Task: estimate the mBEEF result for CdGeO4Pb (No. 26) (remark: doubtful: the cell isn't fully relaxed).
Answer: average volume per atom 14.4 Å3/atom

Task: estimate the WC result for BeMg3S4 (No. 166).
Answer: computed direct band gap 2.704 eV

Task: estimate the rSCAN result for CaSeSnSr2Te3 (No. 6) (remark: doubtful: it includes the strain energy of another functional's geometry).
Answer: enthalpy of formation -1.58 eV per atom

Q: What does rev-vdW-DF2 give for BaS3Sn (No. 12)?
A: The average volume per atom is 26.6 Å3/atom.

Task: estimate the HSE06 result for Hf2PtZr (No. 123).
Answer: density of states N(E) averaged over approximately EF ± 0.2 eV 0.630 states/eV per atom and average Fermi velocity 4.168 10⁵ m/s

Task: estimate the SOGGA result for AgAsEu4 (No. 65).
Answer: degree of spin polarisation around EF 64.32 % and largest local magnetic moment (spin contribution) 6.688 Bohr magnetons

Q: What does PBEsol give for CaIn2O4 (Fd-3m)?
A: The conduction-band effective mass is 0.30 m_0.

Q: What does GLLB-SC give for wurtzite CdTe (P63mc)?
A: The computed direct band gap is 1.373 eV.
Experiment gives CdTe (P63mc) a band gap of 1.47 eV (film, UV-Vis absorption).